Calculated properties

| Compound | Space group | System | measured | Functional | Remark | Result |
|---|---|---|---|---|---|---|
| PtVSe4 | C2/m | -0.8% biaxial strain in the (100) plane | - | PBE+D3(BJ) | - | unit cell dimension a 12.44 angstrom; unit-cell parameter b 3.526 angstrom; lattice constant c 6.248 angstrom; density 7.847 g/cc; mean distance to the closest neighbouring atom 2.504 angstrom; shortest V–neighbor distance in the first coordination shell 2.500 angstrom |
| Co3RhSi4 | R3 | - | - | GGA-PBEsol | doubtful: it includes the strain energy of another functional's geometry | ΔHf -0.71 eV/atom |
| 2H-AlN | - | - | band gap = 6.1 eV (direct) | GW (G₀W₀@PBE) | - | calculated Eg^dir 5.781 eV |
| TaVSr2O6 | I4/m | - | - | PBE+U | - | atomic volume 12.9 A^3/atom |
| ReMoO6 | P4/mmm | +1% uniaxial strain along [100] | - | GGA-PBEsol | - | lattice constant c 7.537 angstrom; density 5.826 g/cc; mean distance to the closest neighbouring atom 1.873 angstrom; shortest Mo–neighbor distance in the first coordination shell 1.881 angstrom; maximum distance from Mo to its first-shell neighbors 1.921 angstrom; average lateral strain -0.072 % |
| TiNbV2N4 | P3m1 | -1.5% biaxial strain in the (0001) plane | - | GGA-PBEsol | - | atomic volume 10.5 A^3/atom |
| Sn2TiSiO8 | P3m1 | - | - | GGA-PBEsol | - | electron band mass 0.73 m_e |
| Sn3GeSi2N8 | Pm | +0.75% uniaxial strain along [010] | - | HSE06@PBE | - | calculated Eg^dir 2.300 eV |
| Cd3Mg3SeTe5 | P3m1 | - | - | GGA-PBEsol | - | atomic volume 32.7 A^3/atom |
| alpha-CoSO4 | - | +1.2% biaxial strain in the (100) plane | - | r²SCAN | - | maximum distance from S to its first-shell neighbors 1.497 angstrom; εzz (z normal to the (100) plane) -0.708 % |
| Pb2SSe | P4/mmm | - | PbS0.5Se0.5 (alloy, Fm-3m): band gap = 0.33 eV (300 K) | PBE+SOC | doubtful: the gap is so narrow that the bands may be crossed or inverted | calculated electronic band gap 0.03 eV |
| Al2ZnP2I2 | R3m | at 4 GPa | - | rVV10 | - | (V − V0)/V0 -10.37 % |
| In3Ga2N5 | R3m | - | - | PET-OMAD-S (machine-learned potential) | - | elastic stiffness c44 52.90 GPa |
| HgTe | P3221 | - | HgTe (F-43m): shear modulus = 14.7 GPa, Young's modulus = 39.4 GPa (290 K, Hill average from single-crystal stiffnesses) | r²SCAN | - | arithmetic mean of the Voigt and Reuss shear moduli 9.93 GPa; E_VRH 24.15 GPa; elastic stiffness c11 25.74 GPa; elastic stiffness c12 3.20 GPa; elastic stiffness c13 9.42 GPa; elastic stiffness c33 36.49 GPa |
| In2AsSb | P-4m2 | - | - | GGA-PBE | - | ΔHf -0.17 eV/atom |
| zinc blende CdTe | - | +2.4% uniaxial strain along [110] | - | PET-OMat-S+D3(BJ) (machine-learned potential) | - | elastic strain energy 1.906 meV atom⁻¹; stress along the uniaxial loading direction (positive for tension) 0.799 GPa |
| α-cristobalite SiO2 | P41212 | - | - | rigid-ion Morse (force field) | - | lowest optical phonon frequency at Γ (imaginary shown as negative) 100.2 cm^-1 |
| NiFeH4 | Cmmm | - | - | r²SCAN | - | density of states within about 0.2 eV of the Fermi energy 0.271 states/eV per atom; spin polarization near the Fermi level -47.44 %; largest on-site spin moment 2.436 μ_B |
| CSi7 | Cm | - | - | GGA-PBE | - | calculated electronic band gap 0.00 eV |
| ilmenite-type MgGeO3 | R-3 | - | volume = 9.67 Å³/atom (diffraction) | GGA-PBEsol | - | atomic volume 9.8 A^3/atom |
| Nb2HfCN2 | P3m1 | - | - | LDA | - | calculated electronic band gap 0.00 eV |
| Sr2HfSnO6 | Fm-3m | - | - | r²SCAN | - | atomic volume 13.7 A^3/atom |
| Cu2S | Pn-3m | +3% biaxial strain in the (001) plane, other dimensions held | unstrained Cu2S (phase not stated): band gap = 1.2 eV | B3PW91 | - | calculated electronic band gap 2.85 eV |
| NbLiCl3 | P63/mmc | - | - | SevenNet-l3i5 (machine-learned potential) | - | lowest optical phonon frequency at Γ (imaginary shown as negative) -128.0 cm^-1 |
| InCuO2 | P63/mmc | on the lattice of CuGaO2 | - | GGA-PBEsol | - | static dielectric constant κ 8.6 |
| SnTaS4 | P2/m | - | - | r2SCAN+rVV10 | - | density of states within about 0.2 eV of the Fermi energy 0.397 states/eV per atom |
| Cs2CuScCl6 | P-3m1 | -1.5% biaxial strain in the (11-20) plane | - | SevenNet-l3i5 (machine-learned potential) | - | atomic volume 29.3 A^3/atom |
| In4Se3S | P3m1 | - | - | PBE+D3(BJ) | - | electron band mass 0.09 m_e |
| LaLiTi2O6 | P4/mmm | - | - | GGA-PBE | - | density 4.744 g/cc; mean distance to the closest neighbouring atom 2.091 angstrom; unit cell dimension a 3.876 angstrom; lattice constant c 7.866 angstrom; mean distance between the lithium site and the 12 closest atoms 2.813 angstrom |
| Tl2As2TiS6 | P-3 | - | - | PET-MAD-S 1.6 (machine-learned potential) | - | B0 31 GPa |
| Zr3SrO6 | R32 | at 15 GPa | - | vdW-DF2 | doubtful: the gap is so narrow that the bands may be crossed or inverted | calculated electronic band gap 0.13 eV |
| Pb2GeSi | C2/m | - | - | vdW-DF-cx | - | ΔHf 0.35 eV/atom |